Crystal & Symmetry & Case & observed & Method & Result \\
\hline
Zr2Ir & I4/mcm & Cu(Ir), 1 in 8 & - & PET-OMAD-S (machine-learned potential) & substitutional energy 1.57 eV \\
LaPd2Ge2 & I4/mmm & - & - & r2SCAN meta-GGA & average DOS within approximately ±0.4 eV of the Fermi level 0.535 states/eV per atom \\
HfZrCoNi3Si4 & P2 & - & - & r2SCAN meta-GGA & magnetic moment 0.14 μB/atom \\
In & I4/mmm & (100) surface, 8.4 Å film & In (I4/mmm): work function = 4.12 eV & rev-vdW-DF2 & work function Φ 3.94 eV \\
SrGa2H2 & P-3m1 & neutral Ga vacancy, 40-atom cell, from the pure elements & - & MACE-MPA-0 (machine-learned potential) & E_form 1.79 eV \\
Ba2ScTaO6 & Pmm2 & - & Ba2ScTaO6 (Fm-3m): band gap = 4.66 eV (powder, diffuse reflectance) & DFT (PBE) & calculated width of the largest electronic gap close to EF 1.415 eV; calculated HOMO-LUMO energy gap ΔEHL 1.415 eV \\
(10-10)-oriented Ta2NbN3 surface & P-62c & 13.5 Å film & - & PET-OMat-S (machine-learned potential) & surface energy γ 2.70 J/m2 \\
rutile TiO2 & P42/mnm & (001) surface, 5.8 Å film & bulk TiO2 (rutile, P42/mnm): smallest direct gap = 3.2 eV & HSE06 hybrid DFT & calculated minimum direct band gap 4.356 eV \\
Ta2NbC3 & P-3m1 & neutral C interstitial, 24-atom cell & - & DFT (PBEsol) & average DOS within approximately ±0.4 eV of the Fermi level 0.319 states/eV per atom \\
ordered GeSe0.5Te0.5 & Pmc2_1 & - & - & optB88-vdW & mh* (harmonic average over directions) 0.458 m₀ \\
ordered HgTe0.25Se0.75 & P-43m & - & - & DFT-LDA & formation energy per atom -0.18 eV/atom \\
delafossite CuGaO2 & R-3m & - & band gap = 2.55 eV (powder, optical absorption) & B3LYP+D3(BJ) & calculated band gap Eg 2.88 eV \\
β-LiAl & - & - & - & DFT-LDA & average DOS within approximately ±0.4 eV of the Fermi level 0.183 states/eV per atom \\
(11-20)-oriented ordered Ga0.2Al0.8P surface & R3m & 3.9 Å film & - & PBE+D4 & electron affinity χ 3.96 eV \\
YSc2InN4 & Pmm2 & - & - & PET-OMat-S (machine-learned potential) & mean atomic volume 12.7 Å^3/atom \\
TiMo5 & P2/m & (100) surface, 5.5 Å film & - & DFT (PBE) & average nearest-neighbor distance ⟨dNN⟩ 2.531 angstrom; height difference between the highest and lowest nuclei in the film 4.045 angstrom; minimum atomic pair distance r_min 2.475 angstrom \\